Task: estimate the DD-RSH-CAM result for Al3P2As in P-4m2 (at 2 GPa).
Answer: theoretical electronic band gap 2.17 eV

Task: estimate the PBEsol result for ZnSbInS4 in Imma.
Answer: theoretical electronic band gap 0.15 eV

Task: estimate the HSE06 result for PtAl5 in I4/mcm.
Answer: theoretical electronic band gap 0.00 eV

Task: estimate the r²SCAN result for ZrNi2Si2 in I4/mmm (-1.2% biaxial strain in the (001) plane).
Answer: theoretical electronic band gap 0.00 eV

Q: What does HSE06 give for Pb4SSe2Te in R3m (at 3 GPa)?
A: The theoretical electronic band gap is 0.68 eV.

Q: What does M06-2X give for BeHgS2 in Cm?
A: The theoretical electronic band gap is 4.62 eV.

Task: estimate the HSE06 result for SrIr2B2N in I4/mmm (at 5 GPa).
Answer: theoretical electronic band gap 0.00 eV

Task: estimate the r2SCAN+D4 result for Cd2Hg2ZnS5 in R3m (-1.5% biaxial strain in the (0001) plane).
Answer: theoretical electronic band gap 0.57 eV

Task: estimate the HSE06 result for LuCoC2 in Amm2.
Answer: theoretical electronic band gap 0.00 eV
When it is measured, the band gap is 0 eV (a metal, no gap).

Q: What does r2SCAN+SOC give for Cu2GeSe2Te in Imm2?
A: The theoretical electronic band gap is 0.00 eV.

Task: estimate the revTPSS result for Al2Y in I4/mmm.
Answer: theoretical electronic band gap 0.00 eV
In the lab, Al2Y (Fd-3m) shows a band gap of 0 eV (a metal, no gap).

Q: What does HSE06 give for GaAl3As2Bi2 in P3m1 (on the lattice of GaAl3As2Sb2)?
A: The theoretical electronic band gap is 0.00 eV.